LaYTa2O8 (C2); SevenNet-l3i5+D3(BJ) (machine-learned potential); average volume per atom: 13.1 Å3/atom
LiAg3O2 (Ibam), (001) plane strained biaxially by +2.25%; PBE+D3(BJ); theoretical band-gap energy: 0.71 eV
Pr4Co5P5 (Cmcm); DFT-PBE; average volume per atom: 17.2 Å3/atom
InAuSe (P4/mmm); DFT-r2SCAN (remark: doubtful: it includes the strain energy of another functional's geometry); formation energy: 0.12 eV per atom
δ-MoN (P63mc); DFT-PBEsol; lattice parameter a: 5.684 angstrom; cell parameter along the c axis: 5.620 angstrom; ρ_calc: 9.289 g cm⁻³; mean nearest-neighbour distance: 2.131 angstrom; shortest Mo nearest-neighbour distance: 2.117 angstrom; longest Mo–neighbour distance in the first coordination sphere: 2.203 angstrom; vs observed: a = 5.725, c = 5.608 Å (hexagonal, superstructure cell with doubled axes); MoN (phase not stated): density 9180 kg/m³
ordered Zr0.25Hf0.75SSe (P3m1); rev-vdW-DF2; average volume per atom: 23.8 Å3/atom
NaBiO2 (P4mm); DFT-PBE; average volume per atom: 16.9 Å3/atom; vs observed: NaBiO2 (C2/c): volume 15.60 Å³/atom (diffraction)
Ru3Co (Pmm2); DFT-PBEsol; ρ_calc: 11.94 g cm⁻³; mean nearest-neighbour distance: 2.566 angstrom; lattice parameter a: 2.659 angstrom; lattice parameter b: 4.153 angstrom; cell parameter along the c axis: 4.560 angstrom; average distance from the Co site to its 12 nearest neighbors: 2.604 angstrom
ScGe2TaS6 (Fm-3m); DFT (LDA); theoretical band-gap energy: 0.00 eV
NiZnGa2 (P-3m1), P = 6 GPa; PET-MAD-S 1.6 (machine-learned potential); average volume per atom: 14.9 Å3/atom
PtNi3Al4 (Pm); DFT-PBE; average volume per atom: 13.1 Å3/atom
Al4Ga3As7 (R3m), R3m-ordered, unlike-pair fraction 14%; PET-OMat-S (machine-learned potential); average volume per atom: 23.7 Å3/atom